{"formula": "HfVO4", "sg": "R-3m", "xc": "MACE-MPA-0 (machine-learned potential)", "lowest ω_opt(Γ) (< 0 if imaginary) [cm^-1]": 94.82}
{"formula": "B4N3P", "sg": "P-6m2", "xc": "PBE+D3(BJ)", "formation energy from the elements [eV per atom]": -0.22}
{"formula": "TiSiN2O", "sg": "Cc", "xc": "DFT (LDA)", "mean atomic volume [Å³/atom]": 13.8}
{"formula": "Ba3Zr2SnO9", "sg": "Cmmm", "xc": "SevenNet-l3i5 (machine-learned potential)", "remark": "without LO-TO splitting", "highest optical phonon frequency at Γ [cm^-1]": 730}
{"formula": "Y3NiAlS7", "sg": "P63", "case": "-1% biaxial strain in the (0001) plane", "xc": "DFT-PBE", "remark": "not the ground state", "energy relative to the unstrained structure [meV per atom]": 1.579, "mean biaxial stress (tension positive) [GPa]": -1.022}
{"formula": "half-Heusler TiPtSn", "sg": "F-43m", "case": "-3% biaxial strain in the (001) plane", "xc": "GW (G₀W₀@PBE)", "calculated lowest direct bandgap [eV]": 1.825}
{"formula": "HfSSe", "sg": "P3m1", "xc": "DFT (LDA)", "single-crystal elastic constant C33 [GPa]": 54.90, "single-crystal elastic constant C44 [GPa]": 15.32}
{"formula": "Sc3InN4", "sg": "Pm-3m", "xc": "DFT-HSE06", "calculated bandgap energy [eV]": 1.31}
{"formula": "MnSb", "sg": "P63/mmc", "case": "at 7.5 GPa", "measured": "MnSb (P63/mmc) at ambient pressure: net moment = 1.8 μB/atom", "xc": "TPSS", "magnetization M [Bohr magnetons per atom]": 1.16}
{"formula": "Ti4HfCN4", "sg": "R3m", "case": "+1% uniaxial strain along [11-20]", "xc": "DFT-PBE", "mean atomic volume [Å³/atom]": 10.2}
{"formula": "NaAsNBr", "sg": "R3m", "xc": "PET-MAD-S 1.6 (machine-learned potential)", "formation energy from the elements [eV per atom]": -0.22}
{"formula": "YAlN2", "sg": "Pmmn", "xc": "MACE-MPA-0 (machine-learned potential)", "lowest ω_opt(Γ) (< 0 if imaginary) [cm^-1]": -314.8}
{"formula": "NiAl3", "sg": "R-3m", "xc": "DFT-PBE", "c-axis resistivity scaling figure of merit (ρ0λ) [10⁻¹⁶ Ω m²]": 13.83}
{"formula": "SnSi4C5", "sg": "I-4m2", "case": "at 10 GPa", "xc": "DFT-PBEsol", "a-axis lattice constant [Å]": 3.122, "lattice constant c [Å]": 22.20, "mass density [g/cc]": 4.468, "average nearest-neighbor distance [Å]": 1.894, "minimum first-shell distance around Si [Å]": 1.861, "d_max from Si to its first coordination shell [Å]": 1.882}
{"formula": "ZnAl2SiO6", "sg": "P4/mmm", "xc": "DFT-PBE", "calculated bandgap energy [eV]": 0.00}
{"formula": "hcp Ag", "sg": "P63/mmc", "case": "+0.75% biaxial strain in the (11-20) plane", "measured": "unstrained Ag (2H, P63/mmc): c = 4.8 Å", "xc": "DFT-r2SCAN", "remark": "doubtful: the k-mesh, or the interpolation on it, may be too coarse", "lattice constant c [Å]": 4.772, "average nearest-neighbor distance [Å]": 2.891, "minimum first-shell distance around Ag [Å]": 2.891, "d_max from Ag to its first coordination shell [Å]": 2.922}